{"formula": "HfSTe", "sg": "P3m1, No. 156", "case": "neutral point defect Te_S (site 3 of 4), 36-atom cell, μi = μi(pure element)", "xc": "MACE-MPA-0 (machine-learned potential)", "remark": "doubtful: it includes the strain energy of another functional's geometry", "formation energy [eV]": 1.40}
{"formula": "InAlSeTe", "case": "ultrathin sheet", "xc": "hybrid DFT (HSE06)", "calculated band-gap energy [eV]": 1.36}
{"formula": "PtAu (101)", "sg": "P4/mmm, No. 123", "case": "3.7 Å thick layer", "xc": "DFT (PBEsol)", "WF [eV]": 5.40}
{"formula": "MoSeTe", "sg": "R3m, No. 160", "case": "ultrathin sheet, 1-layer slab", "xc": "PBE+rVV10L", "remark": "doubtful", "ionization energy [eV]": 5.51}
{"formula": "Sn2Si3C2Ge3", "sg": "Cm", "xc": "PET-OMat-S (machine-learned potential)", "θD from the mean sound velocity [K]": 399.0}
{"formula": "platinum digermanide (PtGe2)", "sg": "Pnnm, No. 58", "case": "(010) facet, 12.4 Å thick layer", "xc": "RPBE", "WF [eV]": 4.32}
{"formula": "MnP-type nickel germanide (100)", "case": "7.9 Å thick layer", "xc": "SevenNet-l3i5 (machine-learned potential)", "E_surf [J/m^2]": 1.34}
{"formula": "NbW3S8", "sg": "Pmm2, No. 25", "case": "neutral point defect Li_i, periodic cell with 24 atoms", "xc": "PBE+D3(BJ)", "D(E) averaged from about 0.4 eV below to about 0.4 eV above EF [states/eV per atom]": 0.131}
{"formula": "chalcopyrite InGaP2", "sg": "I-42d", "xc": "HSE06@PBE", "calculated minimum direct band gap [eV]": 1.959, "experiment": "InGaP2 (alloy, F-43m): band gap 1.9 eV (295 K)"}
{"formula": "Ge2Sb4SeTe7", "sg": "Cm", "case": "sheet, 2 layers", "xc": "r2SCAN+rVV10", "cleavage energy Ecl [J/m^2]": 0.34}
{"formula": "In2AsSb (11-20)", "sg": "P3m1, No. 156", "case": "4.5 Å thick layer", "xc": "DFT (PBE)", "E_surf [J/m^2]": 0.28}
{"formula": "Nb", "case": "(110) film, about 9 Å thick, with Ag for the outermost Nb", "xc": "DFT (LDA)", "D(E) averaged from about 0.2 eV below to about 0.2 eV above EF [states/eV per atom]": 1.029}